Formula & Symmetry & System & Functional & Remark & Result & experiment \\
\hline
ordered InP₀.₅As₀.₂₅Sb₀.₂₅ & P-4m2 & (001) in-plane biaxial strain of +0.75% & MACE-MPA-0 (machine-learned potential) & without LO-TO splitting & top zone-centre optical mode 292 cm^-1 & - \\
BaYV2O6 & P-1 & - & PBE+U & - & highest spin moment of any atom 1.830 μ_B & - \\
ordered Ge₀.₁Si₀.₉ & Cm & +2% strain applied along the [010] axis & Tersoff (force field) & - & elastic strain energy 3.577 meV/atom; σ (uniaxial, tension positive) 2.825 GPa & - \\
YAlN2 & P-6m2 & - & DFT (PBE) & - & B_0 143 GPa & - \\
ScGa₅N₆ & P3m1 & - & DFT (PBE) & - & formation enthalpy -0.61 eV per atom & - \\
ordered Sn₀.₅Ge₀.₅Si₂N₄ & Pm & +3% strain applied along the [001] axis & GFN1-xTB (tight binding) & - & elastic strain energy 5.822 meV/atom; σ (uniaxial, tension positive) 5.291 GPa & - \\
CsCl-type RuSc & - & - & TPSS & - & V/N 16.3 Å3/atom & volume 16.43 Å³/atom (diffraction) \\
YLa₃O₆ & P3m1 & -3% strain applied along the [1-100] axis & DFT (PBE) & - & V/N 16.0 Å3/atom & - \\
ordered MgS₀.₅Se₀.₅ & P3m1 & - & DFT (PBE) & - & wavenumber of the lowest-lying optical phonon at the Brillouin zone centre (negative if imaginary) 73.31 cm^-1; ε_∞ (isotropic average) 4.338 & - \\
In₈NiCuMn₂ & P422 & - & MACE-MPA-0 (machine-learned potential) & without LO-TO splitting & top zone-centre optical mode 186 cm^-1 & - \\
Co₂FeSi₆ & P-3m1 & +2% strain applied along the [0001] axis & DFT (PBEsol) & - & average strain perpendicular to the loading direction -0.648 % & - \\
In₈N₇P & Cm & - & SevenNet-l3i5 (machine-learned potential) & - & B_0 113 GPa & - \\
ordered Ta₀.₂₅Nb₀.₇₅P & Pmm2 & - & PET-MAD-S 1.6 (machine-learned potential) & - & V/N 15.9 Å3/atom & - \\
cadmium thiogallate (CdGa₂S₄) & - & -3% strain applied along the [100] axis & HSE06@PBE & - & calculated electronic band gap 3.10 eV & unstrained CdGa2S4 (I-4): band gap 3.44 eV \\
FeCoNi2 & I-4m2 & - & DFT (PBE) & - & unit-cell parameter a 3.571 Å; c lattice constant 6.951 Å; density ρ 8.699 g/cm^3; mean distance to the closest neighbouring atom 2.491 Å & - \\
marcasite-type RuSb2 & Pnnm & - & r2SCAN meta-GGA & - & formation enthalpy -0.29 eV per atom & formation enthalpy -50.4 kJ/mol (give or take 0.016, by direct synthesis calorimetry) \\
ordered Mg₀.₁₂₅Zn₀.₈₇₅O & C2/m & (001) in-plane biaxial strain of -1% & rigid-ion Morse (force field) & - & elastic strain energy 2.165 meV/atom; direction-averaged in-plane stress σ_ip (positive for tension) -3.900 GPa & - \\
MoTaS₄ & C2/m & under uniaxial strain of +3% in the [010] direction, other dimensions fixed & PBE+D3(BJ) & - & elastic strain energy 9.489 meV/atom; σ (uniaxial, tension positive) 5.692 GPa & - \\
alpha-CTa₂ & P-3m1 & - & DFT-LDA & - & N(E) within ~0.2 eV of E_F 0.236 states/eV per atom; mean Fermi velocity ⟨v_F⟩ 4.394 10⁵ m/s & - \\
cuprous oxide & Pn-3m & applied [001]–[110] shear of +4.5% & HSE06 hybrid DFT & - & calculated E_g^dir 1.909 eV & unstrained Cu2O (cubic, Pn-3m): band gap 2.17 eV (298 K) \\
low cristobalite (silica) & - & (110) in-plane biaxial strain of +3% & DFT-LDA & - & calculated electronic band gap 5.47 eV & unstrained SiO2 (α-quartz, P3121): band gap 8.9 eV \\
ordered Ge₀.₂₅Si₀.₇₅O₂ & C2 & -0.5% strain applied along the [010] axis & PET-MAD-S 1.6 (machine-learned potential) & - & V/N 14.3 Å3/atom & - \\
ordered Zr₀.₇₅Ti₀.₂₅O₂ & Amm2 & - & DFT (PBE) & - & calculated E_g^dir 2.897 eV & - \\
MnPtGeSi & P21 & - & DFT (PBE) & - & net magnetization 0.33 Bohr magnetons per atom & - \\